Compound & Space group & Case & Theory & Result & measured \\
\hline
Hf$_3$BN$_2$ & Immm, no. 71 & - & optB88-vdW & electronic density of states near the Fermi level (within about 0.2 eV) 0.215 states/eV per atom & - \\
BaSr2Ti3O9 & P4/mmm & - & mBEEF & calculated bandgap 2.3 eV & - \\
wurtzite ZnO & - & biaxial ε$_∥$ = -0.75%, (10$\bar{1}$0) plane & AM05 & volume per atom 12 A^3/atom & unstrained ZnO (P63mc): volume = 11.90 Å³/atom (293 K, diffraction) \\
Li$_3$NbO$_4$ & I4/mmm, no. 139 & - & HISS+SOC & calculated bandgap 3.3 eV & - \\
CsKSe & R$\bar{3}$m, no. 166 & - & PET-OMat-S (machine-learned potential) & isotropic shear modulus μ (Hill approximation) 6.32 GPa; VRH-averaged elastic modulus E 16.21 GPa; Poisson's ratio (Hill) 0.283; longitudinal sound speed in the polycrystalline material 2.608 km s⁻¹; speed of sound (shear waves, polycrystal) 1.434 km s⁻¹; elastic Debye temperature θ$_D$ 133.6 K & - \\
ZrPd$_3$Au$_2$ & Cmmm, no. 65 & - & EAM (force field) & lowest zone-center optical phonon frequency (negative if imaginary) 77.99 1/cm & - \\
RuNiRh & I4mm, no. 107 & - & SevenNet-0 (machine-learned potential) & volume per atom 13 A^3/atom & - \\
HfRu2In & P4/mmm & - & DFT-LDA & electronic density of states near the Fermi level (within about 0.2 eV) 0.577 states/eV per atom; average electron speed at the Fermi level 4.190 10⁵ m/s & - \\